Calculated properties

- YSnPI2 (P-6m2), at 6 GPa: DFT-LDA volume 32.0 Å³ per atom
- Sc2InBN4 (P4/mmm): SevenNet-0 (machine-learned potential) energy of formation -0.56 eV per atom
- WMo2 (Fmmm), (001) biaxial strain, ε = +0.75%: DFT (PBE) lattice constant a 3.193 Å, lattice constant b 4.515 Å, lattice constant c 13.38 Å, density 12.94 g/cm³, mean distance to the nearest neighbour 2.739 Å, shortest distance from W to its first shell of neighbours 2.744 Å
- MgCdSn2O6 (R3): WC calculated band gap 1.71 eV
- WS2 (P63/mmc), (0001) biaxial strain, ε = -2.4%: PBE+D3(BJ) lattice constant a 3.078 Å, lattice constant c 12.23 Å, density 8.208 g/cm³, mean distance to the nearest neighbour 2.393 Å, shortest distance from S to its first shell of neighbours 2.393 Å, longest distance from S to its first shell of neighbours 2.393 Å [lab value: unstrained WS2 (2H, P63/mmc): a = 3.153, c = 12.323 Å (X-ray diffraction); unstrained WS2 (P63/mmc): density 7.4 g/cm³]
- Sn4SSe2Te (Pmm2), +1% biaxial strain in the (001) plane: DFT (PBEsol) energy relative to the unstrained cell 1.468 meV/atom, mean in-plane stress, positive in tension 0.989 GPa
- Nb2AsP (Imm2), uniaxially strained by -1% along [100]: MACE-MPA-0 (machine-learned potential) energy relative to the unstrained cell 1.364 meV/atom, uniaxial stress, positive in tension -2.668 GPa
- Cu2WS4 (P-42m), -3% biaxial strain in the (001) plane: rev-vdW-DF2 energy relative to the unstrained cell 15.99 meV/atom, mean in-plane stress, positive in tension -4.019 GPa